Calculated properties

- FeCr2O6 (P42/mnm): r2SCAN+U cell volume per atom 9.7 Å^3/atom
- HoAl3 (Pm-3m): PBE cell volume per atom 19.1 Å^3/atom [measured: HoAl3 (R-3m): volume = 18.98 Å³/atom (diffraction)]